indium monoantimonide, (10-10) film, around 12 Å in thickness by HSEsol => ionisation energy 4.97 eV
cristobalite-type BAsO4 (I-4), (100) surface, 4.5 Å film by PBE+D3 => ionisation energy 6.25 eV
HfZr3O8 (Immm), (001) surface, 10.4 Å film by r2SCAN => ionisation energy 7.11 eV
Ga1 In1 P1 Sb1(11-20) surface (P3m1, No. 156), 8.4 Å thin film by PBEsol => ionisation energy 4.86 eV
Cd4HgS5 (R3m), (11-20) surface, 6.3 Å film by PBE => ionisation energy 5.82 eV
zinc blende ZnTe(110) surface, 15.0 Å thin film by HSE06@PBE => ionisation energy 5.61 eV; vs lab value: ionisation energy = 5.75 eV ((110) face)
3R-WS2 (R3m), sheet, 2 layers by r2SCAN+D3(BJ)-ATM => ionisation energy 5.53 eV; vs lab value: WS2 (R3m): ionisation energy = 5.74 eV (film, 1 layer)
Bi1 Sb1 Se1 Te2 (R3m, No. 160), sheet, number of layers: 3 by LDA (remark: doubtful) => ionisation energy 5.10 eV
Ge2N2O (Cmc21), (010) surface, 8.8 Å film by HSE06@PBE => ionisation energy 7.47 eV
alpha-Bi2O3 (P21/c), (010) surface, 8.1 Å film by rSCAN => ionisation energy 5.32 eV
rhombohedral tetraaluminium tricarbide(11-20) surface, 6.7 Å thin film by PBE+D3(BJ) => ionisation energy 4.74 eV
LiNbO3 (C2/c), (001) surface, 4.9 Å film by r2SCAN+D3(BJ)-ATM => ionisation energy 6.56 eV
CdI2-type magnesium diiodide (P-3m1, No. 164), sheet, number of layers: 4 by r2SCAN+D3(BJ) => ionisation energy 6.71 eV
rutile magnesium difluoride(110) surface (P42/mnm, No. 136), 6.5 Å thin film by PBEsol => ionisation energy 9.14 eV
SiO2, (0001) film, about 7 Å thick, with Se for the outermost O by PBEsol => ionisation energy 6.46 eV
CaI2 (Pnnm), (001) surface, 9.1 Å film by HSE06@PBE => ionisation energy 6.87 eV